DFT results

We ran r2SCAN+rVV10 on Sr5SbP2 (I4/mcm) and found that its V/N is 32 Å3/atom.
When Sr3CuN2 (C2/c) is calculated with DFT-r2SCAN, the V/N is 22 Å3/atom.
When Co1 O6 Rh1 Ta1 (P42nm) is calculated with r2SCAN+U, the V/N is 10 Å3/atom.
When a random alloy of Ge0.875V0.125S (Pnma) is calculated with r2SCAN+rVV10 (remark: The cell didn't keep the structure that is given, since its layers have bonded to each other (one V-S contact between them has closed from 3.18 to 2.51 Å), so its values are those of a distorted form), the V/N is 20 Å3/atom.
When F1 N1 Pu1 (P4/nmm) is calculated with DFT-r2SCAN, the V/N is 14 Å3/atom.
When Ca2NbO4 (Pbam) is calculated with DFT-r2SCAN, the V/N is 13 Å3/atom.
We ran DFT-r2SCAN on Ag1 Ba8 Mg2 (C2/m) and found that its V/N is 50 Å3/atom.
We ran revTPSS on NaSb (P21/c) and found that its V/N is 30 Å3/atom. In the lab, it shows a volume of 29.80 Å³/atom (diffraction).
We ran DFT-r2SCAN on Ra2EuBiO6 (C2/m) and found that its V/N is 17 Å3/atom.
When K2Hg2NiBr8 (C2/m) is calculated with r2SCAN+U+rVV10, the V/N is 30 Å3/atom.
We ran DFT-r2SCAN on Cs1 K2 Np2 O7 (P21/m) and found that its V/N is 17 Å3/atom.